Computed values

With r2SCAN+rVV10, we obtain for BaSbSe₂I in Pnma a shear modulus G of 14.5 GPa and an E of 37.4 GPa.

With r2SCAN meta-GGA, we obtain for ZnCsSb₂ in P2₁/c a ρ_calc of 4.88 g/cm^3, a signed distance to the hull of all other phases (positive above) of 37 meV per atom and a cohesive energy Ec of 2.17 eV per atom.

Calculations on Th₂SrN₂H₄ in I4/mmm with r2SCAN meta-GGA yield a ρ_calc of 6.70 g/cm^3 and a cohesive energy Ec of 4.78 eV per atom.

Calculations on BeNi₂Si₂ in P3m1 with r2SCAN meta-GGA yield a magnetic moment of 0.00 μB/atom.

With r2SCAN meta-GGA, we obtain for Bi2SeS2 in P-3m1 a low-frequency dielectric constant of 59.3.

With HSE06 hybrid DFT, we obtain for B₂O₃ in Fdd2 a calculated minimum vertical gap between the valence and conduction bands of 7.71 eV.

Calculations on CuBaSi₂O₆ in Pmmm with r2SCAN meta-GGA (remark: the magnetic order is undecided) yield a magnetic moment of 0.10 μB/atom.

With r2SCAN+D4, we obtain for AsIO2F4 in C2 a ρ_calc of 4.46 g/cm^3 and a signed distance to the hull of all other phases (positive above) of -1 meV per atom.

Calculations on PdLaNaO₃ in C2/m with a calculation of effective masses (r2SCAN on HSE06's structure, without spin-orbit coupling) yield a vertical energy spacing from the valence band edge to the next band below of 0.08 eV, a smallest vertical gap to the next band up among states near the conduction band edge of 0.11 eV and a closest approach in energy of the top valence band to the next lower band around the VBM of 0.03 eV.

Calculations on Tl2SiF6 in Fm-3m (gap: own, wavelength: 589, thickness: 500) with r2SCAN with independent particles and r2SCAN's gap, at long wavelengths yield a n(0) (IPA) of 1.68 and an IPA birefringence Δn(0) in the static limit of 0.000. Measurements on Tl2SiF6 (Fm-3m) find a refractive index of 1.546 (powder, at 589 nm, grain immersion in white light).

Calculations on RbB₅C in Pmc2₁ with r2SCAN meta-GGA yield an atomic volume of 10.4 A^3/atom.

Calculations on BiBa₂I in R3̄m with r2SCAN+rVV10 yield an atomic volume of 46.1 A^3/atom.

With PBEsol, harmonic, we obtain for IrSbAs in P2₁/c a lowest non-acoustic phonon frequency at Γ using the PBEsol functional (negative values denote imaginary modes) of 87 cm-1, a PBEsol maximum zone-center phonon frequency without the nonanalytic term of 294 cm-1, a minimum phonon wavenumber over wave vectors that double the unit cell (DFT-PBEsol, negative when imaginary) of 55 cm-1, a most negative phonon frequency (PBEsol, 0 if no imaginary modes) of 0 cm-1, a highest phonon frequency calculated with PBEsol of 294 cm-1 and an average phonon frequency (PBEsol) of 175 cm-1.

Calculations on Al₂CaSrGe₂ in P6̄m2 with isotropic Eliashberg theory in PBEsol yield an isotropic Eliashberg Tc of 0.6 K.

With r2SCAN meta-GGA, we obtain for CaSrIBr₃ in P2₁ (remark: without LO-TO splitting) a highest optical phonon frequency at Γ of 185 cm-1.

Calculations on alpha-LiFeO2-type InLiO₂ with a calculation of effective masses (r2SCAN on HSE06's structure, without spin-orbit coupling) yield an effective hole mass mh* along the direction of smallest mass of 0.89 m0, a highest hole effective mass in any crystal direction of 44.08 m0, a vertical energy spacing from the valence band edge to the next band below of 0.20 eV, a smallest vertical gap to the next band up among states near the conduction band edge of 3.45 eV and a closest approach in energy of the top valence band to the next lower band around the VBM of 0.00 eV.

Calculations on Ti₂PbCaO₆ in Pmc2₁ with HSE06 hybrid DFT yield a calculated minimum vertical gap between the valence and conduction bands of 3.55 eV.

With DFT (PBEsol), we obtain for InPd₄RhSe in P4/mmm a formation enthalpy of -0.32 eV per atom.

Calculations on Ti₂AgSi₂N₅ in P3̄m1 with r2SCAN+rVV10 yield a ρ_calc of 4.84 g/cm^3, a cohesive energy Ec of 5.98 eV per atom and a total density of states (TDOS) at EF of 0.16 per eV per atom.

Calculations on SbPSe₃ in Cc with HSE06 hybrid DFT yield a calculated minimum vertical gap between the valence and conduction bands of 1.71 eV.

With r2SCAN+rVV10, we obtain for In4SiS4 in Cc a magnetic moment of 0.00 μB/atom.

Calculations on PdTe in P6₃/mmc (wavelength: 633, thickness: 10) with PBEsol, from the optical spectrum yield an intraband plasma frequency of 5.70 eV.

With r2SCAN meta-GGA, we obtain for Nb₂B₃ in Cmcm a flat-surface solar absorptance of 36 %, a LSPR quality factor −ε′/ε″ (λ = 450 nm) of 0.08, an optical reflectivity at a wavelength of 450 nm of 51 % and a 450 nm reflectivity contrast between light polarizations of 6 points.

With r2SCAN meta-GGA, we obtain for ThTe in P6₃/mmc a ρ_calc of 9.43 g/cm^3, a cohesive energy Ec of 5.27 eV per atom and a total density of states (TDOS) at EF of 0.878 per eV per atom. As measured, ThTe (CsCl type, Pm-3m) has a density of 10.63 g/cm³ (X-ray density).